DFT results

SCAN run on Rb2NaMgF6 in Fm-3m, Li substituting for Mg, 1 in 4 (remark: doubtful: it includes the strain energy of another functional's geometry) finished: energy of substitution = 6.41 eV
LDA run on GeSi₃C in No. 166, (112̄0) face, 5.4 Å thick layer finished: work function Φ = 4.74 eV
r2SCAN run on Al₉Cu₂Pt₄ in No. 156, neutral platinum vacancy (site 1 of 4), supercell of 45 atoms finished: electronic DOS in a window of about ±0.4 eV centered on the Fermi energy = 0.187 states/eV per atom
r2SCAN run on C15 NbCo2 in Fd-3m finished: cell volume per atom = 12.4 Å3/atom; vs experiment: volume = 12.95 Å³/atom (diffraction)
r2SCAN run on RbK2PtO4 in I-4m2 finished: formation energy = -1.13 eV per atom
LDA run on LiCsBr₂ in No. 71 finished: cell volume per atom = 30.9 Å3/atom
TM run on ZrNiAl-type SnPdLa, (101̄0) face, 6.6 Å thick layer finished: work function Φ = 2.78 eV
rigid-ion Morse (force field) run on TiZrSrBaO₆ in No. 216 finished: cell volume per atom = 13.4 Å3/atom
PBEsol run on Mg3HfPd4 in P4/mmm, (110) surface, 11.5 Å film finished: electronic DOS in a window of about ±0.2 eV centered on the Fermi energy = 0.481 states/eV per atom
LDA run on Mn₂SrSb₂ in No. 164, sulfur on the antimony site, 1 in every 12 substituted (remark: doubtful: it includes the strain energy of another functional's geometry) finished: energy of substitution = -1.50 eV
mBEEF run on NaBGeO4 in I-4, (100) surface, 12.1 Å film finished: EA = 4.22 eV
HSE06 run on rhombohedral perovskite CuLaO₃, phosphorus on the copper site, 1 in every 8 substituted (remark: doubtful: the cells may differ in a second way, such as a distortion that only some of them made, so their differences needn't come from the stated change) finished: electronic DOS in a window of about ±0.4 eV centered on the Fermi energy = 0.064 states/eV per atom
r2SCAN run on PtV₄ in No. 166, (101̄1) face, 3.5 Å thick layer finished: work function Φ = 3.82 eV
vdW-DF-cx run on Ta₄HfC₂N₂ in No. 12 (remark: doubtful: it includes the strain energy of another functional's geometry) finished: E_mix (ref. HfTa₄N₄ and HfTa₄C₄, both I4/m) = 0.543 meV/atom
LDA run on TaRb₂CsS₂Se₂ in No. 42 finished: conduction-band effective mass = 1.07 m_0
PBEsol run on K2CdGeSe4 in I-42m, (001) surface, 13.6 Å film finished: EA = 5.34 eV
optPBE-vdW run on SrZnO2 in Pna21 finished: conduction-band effective mass = 0.35 m_0
PBEsol run on Bi₃Y₄ in No. 220, tin on the bismuth site, 1 in every 12 substituted finished: electronic DOS in a window of about ±0.4 eV centered on the Fermi energy = 0.918 states/eV per atom
HISS run on Sr2AuN in R-3m, (11-20) surface, 3.8 Å film finished: ionization energy = 3.27 eV
DD-RSH-CAM run on Ta₂MgO₆ in No. 12 finished: calculated VBM–CBM gap = 7.33 eV; vs experiment: Ta2MgO6 (P42/mnm): band gap = 4.28 eV (absorption edge in optical transmission)
HSE06 run on Mo₄Ta₅ in No. 139, (101) face, 12.1 Å thick layer finished: work function Φ = 3.77 eV
r2SCAN run on Al₃Ni₂V in No. 123, neutral aluminum vacancy (13-fold site), supercell of 24 atoms finished: average outward displacement of the defect's nearest neighbors = -0.032 Å, maximum host-atom displacement Δr_max = 0.069 Å
MACE-MPA-0+D3(BJ) (machine-learned potential) run on Cu2ZrS3 in P21/m (remark: doubtful: this method may have relaxed the cell to another structure than the given one) finished: cell volume per atom = 17.7 Å3/atom
optPBE-vdW run on VTiN₂ in No. 123 finished: electronic DOS in a window of about ±0.4 eV centered on the Fermi energy = 0.712 states/eV per atom, Voigt–Reuss–Hill shear modulus = 168.5 GPa, Hill Young's modulus E_H = 423.3 GPa, E_mix (ref. TiN and VN, both Fm3̄m) = 6.339 meV/atom, ν (Hill average) = 0.256, longitudinal wave speed c_L in a polycrystal = 9.497 km/s